Computed values

Ba3ZrHf2O9 (space group P4/mmm) by PBEsol => static dielectric constant ε_0 49
α-bismuth arsenate by PBEsol => atomic volume 13 Å³/atom [measured: volume = 13.35 Å³/atom (diffraction)]
Fe4Co3Ni (space group Cmmm), +1.5% uniaxial strain along [010], other dimensions held by PBE (remark: doubtful) => strain energy 1.574 meV atom⁻¹
ZrTi3Nb2N6 (space group P4/mmm) by TPSS (remark: doubtful: it includes the strain energy of another functional's geometry) => formation energy -1.6 eV atom⁻¹
SiGe5N8 (space group Pm), +3% biaxial strain in the (001) plane, other dimensions held by HSE06@PBE => calculated minimum direct band gap 2.890 eV
Mn2FeNi3 (space group Pmmm), uniaxial ε_[100] = -3%, ε_⊥ = 0 by PBE => DOS within ~0.2 eV of E_F 1.182 states/eV per atom, spin polarization near the Fermi level 29.39 %, largest on-site spin moment 2.276 μB
Co2PtNi2 (space group R3m), +2.4% biaxial strain in the (0001) plane by r²SCAN => DOS within ~0.2 eV of E_F 1.096 states/eV per atom, spin polarization near the Fermi level -74.47 %, largest on-site spin moment 2.007 μB
TlGeI3 (space group Cmcm) by r²SCAN => atomic volume 37 Å³/atom